Calculated properties

1. hexagonal Zr3Hf3GeSi2 (P-62m), +0.5% isotropic strain within the (11-20) plane: PBEsol V/N 19 A^3/atom
2. monoclinic AlLiCu4 (C2/m), [001] axis strained uniaxially by +2%: HSE06 V/N 13 A^3/atom
3. monoclinic Si5C (P2/m), -2.25% isotropic strain within the (001) plane: GFN1-xTB (tight binding) V/N 17 A^3/atom
4. orthorhombic Ni2PdCr (F222): MACE-MPA-0 (machine-learned potential) V/N 13 A^3/atom
5. PtCu3Al6 (P3m1): EAM (force field) V/N 16 A^3/atom
6. trigonal Pt3VSe6Te2 (P3m1), [11-20] axis strained uniaxially by +2%: r2SCAN+D3(BJ) V/N 22 A^3/atom
7. monoclinic FeSbSe (P2_1/c), +1.2% isotropic strain within the (001) plane: PET-OMat-S (machine-learned potential) V/N 18 A^3/atom
8. orthorhombic C4H11NO2Te (Pmn2_1), pressurized to 1.5 GPa: rVV10 V/N 8 A^3/atom
9. orthorhombic BiZr2Y2Sb (Cmcm): r²SCAN V/N 26 A^3/atom
10. rhombohedral NdKO2 (R-3m), +1.5% isotropic strain within the (10-10) plane: MACE-MPA-0 (machine-learned potential) V/N 19 A^3/atom
11. hexagonal Ag2Si3 (P6_3/mmc): PBEsol V/N 18 A^3/atom
12. orthorhombic CZTS (Ama2): PBEsol+D3(BJ) V/N 19 A^3/atom; vs experiment: Cu2ZnSnS4 (I-4): volume = 20.02 Å³/atom (293 K, diffraction)